Simulation summary

## CdMn3Se4 in #156, +0.8% biaxial strain in the (0001) plane
PBE0 results
largest spin moment on one atom: 4.545 μB

## In4PAsSb2 in Pm
PET-OMat-S (machine-learned potential) results
shear modulus (Hill average): 23.26 GPa
Young's modulus (Hill average): 59.24 GPa
Poisson's ratio (Hill average): 0.274
Vickers hardness (empirical estimate): 3.512 GPa
longitudinal speed of sound in a polycrystal: 3.773 km/s
transverse speed of sound in a polycrystal: 2.107 km/s

## HfPtS4 in #10
GW (G0W0 from PBE) results
calculated band gap: 1.39 eV

## CdN2Si in #187, on the lattice of ZnSiN2
PBEsol+D3(BJ) results
density of states at the Fermi level: 0.344 states/eV per atom

## Ba2O9SrTi3 in #38
PBEsol+U results
calculated band gap: 2.32 eV

## AsOTa in #12
MACE-MPA-0 (machine-learned potential) results
volume: 20.5 Å³ per atom

## Al3CoNi2 in #11
PET-OMat-S (machine-learned potential) results
volume: 11.9 Å³ per atom

## layered perovskite distrontium ruthenate in #139, +3% biaxial strain in the (100) plane
PW91 results
density of states within about 0.2 eV of the Fermi level: 0.474 states/eV per atom

## ordered PbSe0.125Te0.875 in #12
PBE results
shortest distance from Pb to its first shell of neighbours: 3.159 Å
longest distance from Pb to its first shell of neighbours: 3.310 Å

## AsAu2O8P in #5, +0.5% biaxial strain in the (001) plane
PBE results
calculated band gap: 1.70 eV

## ordered PbS0.2Te0.8 in #139, +2% biaxial strain in the (001) plane
PBEsol results
remark: doubtful
hole mass (harmonic mean over directions): 0.124 m_e

## ordered Al0.5Ga0.5As in #156
GFN1-xTB (tight binding) results
volume: 22.8 Å³ per atom

## Ge2PbSi in #25, +1.6% uniaxial strain along [100], other dimensions held
PBE+SOC results
density of states within about 0.2 eV of the Fermi level: 0.084 states/eV per atom

## PtSeTeZn in #123
LDA results
remark: doubtful: it includes the strain energy of another functional's geometry
formation energy: -0.22 eV per atom

## CsRb2Fe3F9 in P63/mmc
r²SCAN results
largest spin moment on one atom: 3.680 μB

## BiCs2F6Na in #225, on the lattice of Cs2CuBiF6
PBEsol results
lowest optical phonon at the zone centre (negative if imaginary): 49.95 cm⁻¹

## HfSe2 (hafnium diselenide), free-standing 2D crystal
r²SCAN results
ionization potential: 5.94 eV

## Ba3O7RhV in #107
PBEsol results
volume: 13.9 Å³ per atom

## mcconnellite (cuprous chromite)
PBE0 results
remark: not the ground state
calculated band gap: 3.72 eV
measured: band gap 3.2 eV

## HfO6SrTi2 in #155
PBE results
lattice constant a: 5.592 Å
lattice constant c: 13.22 Å
density: 6.371 g/cm³
mean distance to the nearest neighbour: 2.027 Å
shortest distance from Hf to its first shell of neighbours: 2.040 Å
longest distance from Hf to its first shell of neighbours: 2.040 Å

## WMoO6 in I4/mmm, +1.5% biaxial strain in the (100) plane
SevenNet-l3i5 (machine-learned potential) results
volume: 14.6 Å³ per atom

## AlAu2 in #194
r²SCAN results
density of states within about 0.2 eV of the Fermi level: 0.219 states/eV per atom

## Ca2NbO6Sc in #123
PBE results
volume: 13.2 Å³ per atom

## In2PSb in R3m, +1.2% uniaxial strain along [1-100]
PBE results
energy relative to the unstrained cell: 0.795 meV/atom
uniaxial stress, positive in tension: 0.698 GPa

## TaCuCo2 in P4/mmm
WC results
density of states within about 0.2 eV of the Fermi level: 0.164 states/eV per atom
mean Fermi velocity: 4.205 10⁵ m/s

## Hf3Se8Ta, free-standing 2D crystal
PW91 results
work function: 5.01 eV

## Ge8Mo2NbW in #47, +2% uniaxial strain along [100]
MACE-MPA-0 (machine-learned potential) results
volume: 16.0 Å³ per atom

## Na2WO4 in Fd-3m, -3% uniaxial strain along [111]
PBEsol results
calculated smallest direct gap: 4.985 eV

## HfLaNO2 in #51, at 12 GPa
PBE0@PBE results
calculated smallest direct gap: 3.203 eV
measured: HfLaNO2 (Pnma) at ambient pressure: band gap 3.35 eV

## GaLi in #227
r²SCAN results
remark: doubtful
density of states within about 0.2 eV of the Fermi level: 0.088 states/eV per atom

## CdSc2S4 in Fd-3m
LDA results
hole mass (harmonic mean over directions): 0.382 m_e

## Hg3KO2 in #51
PBE+D3(BJ) results
remark: doubtful
lattice constant b: 6.835 Å